Calculated properties

Compound	Space group	System	experimental value	Method	Mean atomic volume [Å3/atom]
orthorhombic GeSi2	Imma, #74	-	-	DFT (LDA)	20.7
rhombohedral Cr2Se3	-	biaxially strained by +2.4% in the (0001) plane	unstrained Cr2Se3 (R-3): volume = 19.49 Å³/atom (diffraction)	DFT-PBE	21.0
PtAu	R-3m	-	-	DFT-PBE	16.7
rhombohedral strontium tungsten oxide (Sr3W2O9)	R-3c, #167	-	-	DFT (LDA)	12.6
cubic CsPbF3	Pm-3m, #221	biaxially strained by -1% in the (001) plane	unstrained CsPbF3 (Pm-3m): volume = 21.77 Å³/atom (diffraction)	DFT (LDA)	20.6
orthorhombic TaSiCSn	Pmm2, #25	biaxially strained by -2.4% in the (001) plane	-	DFT-PBE	16.6
cubic Mn-Co compound MnCo	Pm-3m, #221	biaxially strained by -1.5% in the (111) plane	-	PET-OMat-S (machine-learned potential)	11.3
trigonal copper iron selenide (CuFeSe2)	P3m1, #156	biaxially strained by -0.75% in the (0001) plane	unstrained CuFeSe2 (P-42c): volume = 21.12 Å³/atom (diffraction)	DFT-PBE	21.4
MoSi2C3	P3m1	-	-	PET-OMat-S (machine-learned potential)	11.2
tetragonal strontium hafnium niobium oxide (Sr2HfNbO6)	I4/m, #87	-	-	SevenNet-0 (machine-learned potential)	13.7
hexagonal ordered CsCdCl1.5Br1.5	P-6m2, #187	biaxially strained by +2% in the (10-10) plane	-	DFT-PBE	36.1
monoclinic Ag2Te	-	-	volume = 22.61 Å³/atom (diffraction)	DFT-PBEsol	21.8
tetragonal magnesium tin zinc oxide (MgSn3Zn2O6)	P4mm, #99	-	-	r²SCAN+rVV10	16.7
NbMo3	Cmmm	-1% uniaxial strain along [010]	-	DFT-PBEsol	15.7
tetragonal SnSi2Ge3	I-4m2, #119	-	-	GFN1-xTB (tight binding)	24.5
Cu	Fm-3m	-0.8% biaxial strain in the (001) plane	unstrained Cu (Fm-3m): volume = 11.79 Å³/atom (293 K, diffraction)	MEAM (force field)	11.7
ScV3As5	P-62m	-	-	DFT-PBEsol	22.7
cubic barium tin titanium oxide (Ba2SnTiO6)	Fm-3m, #225	external pressure of 5 GPa	-	DFT-PBE	13.3
SnGeSe4	Cmmm	-	-	DFT-PBEsol	25.7
monoclinic PdPt3Ge2Si2	Pm, #6	-	-	vdW-DF-cx	15.9
hexagonal Sr-Ga compound SrGa2	P6/mmm, #191	uniaxial strain ∥ [1-100]: -3%	-	DFT-r2SCAN	25.1
B2 RuTi	Pm-3m, #221	-	volume = 14.47 Å³/atom (diffraction)	WC	14.2
β-Si3N4	P63/m	started as P63	volume = 10.40 Å³/atom (295 K, diffraction)	DFT-PBE	10.6
trigonal ordered In0.25Ga0.75P0.75As0.25	P3m1, #156	-	-	DFT-r2SCAN	22.4